First-principles data

Ba2ScTaO6 (space group Pmm2) was studied in DFT-PBE, where its cell length a equals 4.130 Å, its unit-cell parameter b equals 8.393 Å, its unit cell dimension c equals 4.154 Å, its crystallographic density D_x equals 6.880 g/cm3 and its mean NN distance equals 2.176 Å.
A two-dimensional crystal of ordered GeSe0.5Te0.5 (+1% in-plane uniaxial strain perpendicular to the shortest lattice vector) was studied in r2SCAN+rVV10, where its cell length a equals 4.018 Å, its unit-cell parameter b equals 4.395 Å, its mean NN distance equals 2.613 Å, its vertical height h between the lowest and highest atoms equals 8.758 Å, its shortest Te nearest-neighbour distance equals 2.763 Å and its maximum distance from Te to its first-shell neighbors equals 3.492 Å.
Ag5CuSn2 (space group Pm) ([100] axis strained uniaxially by +0.5%) was studied in DFT-PBEsol, where its cell length a equals 5.072 Å, its unit-cell parameter b equals 4.697 Å, its unit cell dimension c equals 5.882 Å, its crystallographic density D_x equals 9.959 g/cm3, its mean NN distance equals 2.852 Å and its shortest Sn nearest-neighbour distance equals 2.830 Å.
Within DFT-PBEsol, VPtNi (space group Pmmm) is found to have a cell length a of 2.656 Å, a unit-cell parameter b of 3.591 Å, a unit cell dimension c of 7.968 Å, a crystallographic density D_x of 13.31 g/cm3, a mean NN distance of 2.539 Å and a shortest Ni nearest-neighbour distance of 2.436 Å.
Within PBE+U, Li2FeV3O10 (space group Pm) is found to have a cell length a of 4.994 Å, a unit-cell parameter b of 3.553 Å, a unit cell dimension c of 11.81 Å and a β (conventional cell) of 93.60 degrees.
Within DFT-PBEsol, BaSrTi2O6 (space group Amm2) (-0.5% biaxial strain in the (010) plane) is found to have a cell length a of 7.807 Å, a unit-cell parameter b of 5.602 Å, a unit cell dimension c of 5.573 Å, a crystallographic density D_x of 5.678 g/cm3, a mean NN distance of 2.062 Å and a shortest Ti nearest-neighbour distance of 1.886 Å.
Within DFT-PBEsol, In5Sb4Bi (space group R3m) is found to have a cell length a of 4.644 Å, a unit cell dimension c of 56.73 Å, a crystallographic density D_x of 5.973 g/cm3, a mean NN distance of 2.832 Å, a shortest In nearest-neighbour distance of 2.824 Å and a maximum distance from In to its first-shell neighbors of 2.899 Å.
Within DFT-PBEsol, lithium niobate-type ZnGeO3 (under biaxial strain of -1% in the (0001) plane) is found to have a cell length a of 4.984 Å, a unit cell dimension c of 13.20 Å, a crystallographic density D_x of 6.527 g/cm3, a mean NN distance of 1.890 Å, a shortest O nearest-neighbour distance of 1.872 Å and a maximum distance from O to its first-shell neighbors of 1.964 Å.
A sheet of SnGeS2Se2 (+2% uniaxial strain along a shortest lattice vector) was studied in DFT-r2SCAN, where its cell length a equals 3.707 Å, its unit-cell parameter b equals 6.263 Å, its mean NN distance equals 2.522 Å, its vertical height h between the lowest and highest atoms equals 3.144 Å, its shortest Ge nearest-neighbour distance equals 2.506 Å and its maximum distance from Ge to its first-shell neighbors equals 2.533 Å.
CuNbO3 (space group R-3c) was studied in DFT-PBE, where its cell length a equals 5.210 Å, its unit cell dimension c equals 14.40 Å, its crystallographic density D_x equals 6.017 g/cm3, its mean NN distance equals 1.997 Å, its shortest O nearest-neighbour distance equals 1.992 Å and its maximum distance from O to its first-shell neighbors equals 2.019 Å.
Within r2SCAN+rVV10, AlB2N3 (space group Fmm2) (at a pressure of 1 GPa) is found to have a cell length a of 6.208 Å, a unit-cell parameter b of 8.122 Å, a unit cell dimension c of 4.662 Å, a crystallographic density D_x of 2.561 g/cm3, a mean NN distance of 1.510 Å and a shortest Al nearest-neighbour distance of 1.780 Å.
AuCuAl4 (space group Cccm) ([100] axis strained uniaxially by -2.4%) was studied in DFT-PBEsol, where its cell length a equals 4.914 Å, its unit-cell parameter b equals 8.794 Å, its unit cell dimension c equals 8.679 Å, its crystallographic density D_x equals 6.525 g/cm3, its mean NN distance equals 2.570 Å and its shortest Cu nearest-neighbour distance equals 2.457 Å.
Within rev-vdW-DF2, PbHfCO (space group P3m1) (at 1.5 GPa) is found to have a cell length a of 3.639 Å, a unit cell dimension c of 6.367 Å, a crystallographic density D_x of 9.409 g/cm3, a mean NN distance of 2.154 Å, a shortest O nearest-neighbour distance of 1.993 Å and a maximum distance from O to its first-shell neighbors of 1.993 Å.
HfZrSi2O8 (space group I-4m2) (+1% biaxial strain in the (110) plane) was studied in DFT-PBEsol, where its cell length a equals 6.584 Å, its unit cell dimension c equals 6.033 Å, its crystallographic density D_x equals 5.765 g/cm3, its mean NN distance equals 1.717 Å, its shortest O nearest-neighbour distance equals 1.637 Å and its maximum distance from O to its first-shell neighbors equals 1.638 Å.
Ga4Al2P5As (space group Pmm2) was studied in DFT-PBEsol, where its cell length a equals 3.879 Å, its unit-cell parameter b equals 3.880 Å, its unit cell dimension c equals 16.44 Å, its crystallographic density D_x equals 3.775 g/cm3, its mean NN distance equals 2.370 Å and its shortest Ga nearest-neighbour distance equals 2.362 Å.
Within DFT-PBE, AuCuNiSn (space group Pmn2_1) ([001] axis strained uniaxially by +1%) is found to have a cell length a of 4.426 Å, a unit-cell parameter b of 4.723 Å, a unit cell dimension c of 5.964 Å, a crystallographic density D_x of 11.67 g/cm3, a mean NN distance of 2.695 Å and a shortest Au nearest-neighbour distance of 2.713 Å.
Within DFT (LDA), Ta2O5 (space group Pmm2) (at a pressure of 10 GPa) is found to have a cell length a of 3.759 Å, a unit-cell parameter b of 7.107 Å, a unit cell dimension c of 6.111 Å, a crystallographic density D_x of 8.990 g/cm3, a mean NN distance of 1.907 Å and a shortest O nearest-neighbour distance of 1.893 Å. In experiments on Ta2O5 (phase not stated) at ambient pressure, the density is 8.02 g/cm³.
ordered Ga1.5Al0.5O3 (space group Cm) ([010] axis strained uniaxially by -1%) was studied in DFT-PBEsol, where its cell length a equals 12.21 Å, its unit-cell parameter b equals 2.976 Å, its unit cell dimension c equals 5.773 Å, its crystallographic density D_x equals 5.416 g/cm3, its mean NN distance equals 1.856 Å and its shortest Al nearest-neighbour distance equals 1.873 Å.
Within DFT-PBE, Ca2ErFe2Ga7 (space group R-3m) is found to have a cell length a of 5.446 Å and a unit cell dimension c of 25.83 Å.
NbSiC2 (space group P-3m1) was studied in DFT-PBEsol, where its cell length a equals 3.478 Å, its unit cell dimension c equals 8.843 Å, its crystallographic density D_x equals 5.200 g/cm3 and its mean NN distance equals 2.011 Å.
ordered Mg0.5Zn0.5O (space group Pmma) (under biaxial strain of +2% in the (100) plane) was studied in PBE+D3(BJ), where its cell length a equals 4.242 Å, its unit-cell parameter b equals 3.559 Å, its unit cell dimension c equals 6.126 Å, its crystallographic density D_x equals 4.369 g/cm3, its mean NN distance equals 2.041 Å and its shortest O nearest-neighbour distance equals 2.033 Å.
Co3AgCuIn (space group P-6m2) (at a pressure of 2.5 GPa) was studied in DFT-PBEsol, where its cell length a equals 4.251 Å, its unit cell dimension c equals 5.037 Å, its crystallographic density D_x equals 9.752 g/cm3, its mean NN distance equals 2.474 Å and its mean radius of the first coordination shell around the cobalt site equals 2.698 Å.
trigonal Te (space group P3_121) ([1-100] axis strained uniaxially by +1%) was studied in PBE+D3(BJ), where its cell length a equals 4.340 Å, its unit cell dimension c equals 5.957 Å, its crystallographic density D_x equals 6.583 g/cm3, its mean NN distance equals 2.914 Å, its shortest Te nearest-neighbour distance equals 2.913 Å and its maximum distance from Te to its first-shell neighbors equals 2.916 Å. In experiments on unstrained Te (A8, P3121), a = 4.456, c = 5.927 Å (298 K). In experiments on unstrained Te (hexagonal-rhombohedral, metallic, P3121), the density is 6.24 g/cm³.
CsMnI3 (space group P6_3/mmc) was studied in DFT-PBE, where its cell length a equals 8.370 Å, its unit cell dimension c equals 6.965 Å, its crystallographic density D_x equals 4.468 g/cm3, its mean NN distance equals 3.163 Å, its shortest Cs nearest-neighbour distance equals 4.186 Å and its maximum distance from Cs to its first-shell neighbors equals 4.289 Å. As measured, it has a = 8.19, c = 6.958 Å (diffraction).
Within DFT-PBEsol, GdBi2O4I (space group P4/mmm) (at a pressure of 4 GPa) is found to have a cell length a of 3.882 Å, a unit cell dimension c of 9.179 Å, a crystallographic density D_x of 9.197 g/cm3, a mean NN distance of 2.401 Å, a shortest Gd nearest-neighbour distance of 2.382 Å and a maximum distance from Gd to its first-shell neighbors of 2.382 Å. When GdBi2O4I (P4/mmm) at ambient pressure is measured, a = 3.926, c = 9.578 Å (diffraction).
A sheet of HfVS4 (-0.8% uniaxial strain in its plane, at right angles to a shortest lattice vector) was studied in DFT-PBE, where its cell length a equals 3.460 Å, its unit-cell parameter b equals 5.953 Å, its mean NN distance equals 2.428 Å, its vertical height h between the lowest and highest atoms equals 2.964 Å, its shortest Hf nearest-neighbour distance equals 2.517 Å and its maximum distance from Hf to its first-shell neighbors equals 2.521 Å.
Within DFT-r2SCAN, ordered Cd0.6Hg0.2Zn0.2Se (space group P1) (ordering with Cm symmetry, 33% of pairs unlike) is found to have a cell length a of 4.261 Å, a unit-cell parameter b of 6.056 Å, a unit cell dimension c of 11.33 Å, a crystallographic density D_x of 5.997 g/cm3 and a mean NN distance of 2.577 Å.
Within DFT-PBE, ReCo2Si7 (space group Cmcm) is found to have a cell length a of 3.248 Å, a unit-cell parameter b of 8.371 Å and a unit cell dimension c of 19.89 Å.
GaGeSiO6 (space group P2) (under biaxial strain of -1.5% in the (010) plane) was studied in DFT (LDA), where its cell length a equals 5.161 Å, its unit-cell parameter b equals 6.052 Å, its unit cell dimension c equals 5.207 Å, its crystallographic density D_x equals 3.090 g/cm3, its mean NN distance equals 1.663 Å and its shortest Si nearest-neighbour distance equals 1.602 Å.
Within DFT-PBE, Tl3ClBr2 (space group P-6m2) (under biaxial strain of +1.2% in the (0001) plane) is found to have a cell length a of 4.641 Å, a unit cell dimension c of 12.15 Å, a crystallographic density D_x of 5.923 g/cm3, a mean NN distance of 3.342 Å, a shortest Cl nearest-neighbour distance of 3.294 Å and a maximum distance from Cl to its first-shell neighbors of 3.294 Å.
Within DFT-PBE, FeMnPdNi (space group Pmmm) (+2% uniaxial strain along [010]) is found to have a cell length a of 3.620 Å, a unit-cell parameter b of 3.863 Å, a unit cell dimension c of 3.780 Å, a crystallographic density D_x of 8.666 g/cm3, a mean NN distance of 2.617 Å and a shortest Mn nearest-neighbour distance of 2.617 Å.
Within DFT-PBEsol, Gd2CuO4 (space group I4/mmm) ([110] axis strained uniaxially by -0.5%) is found to have a cell length a of 3.851 Å, a unit cell dimension c of 11.80 Å, a crystallographic density D_x of 8.393 g/cm3, a mean NN distance of 2.116 Å, a shortest Gd nearest-neighbour distance of 2.258 Å and a maximum distance from Gd to its first-shell neighbors of 2.258 Å. Measurements on unstrained Gd2CuO4 (I4/mmm) find a = 3.892, c = 11.878 Å (295 K, X-ray diffraction).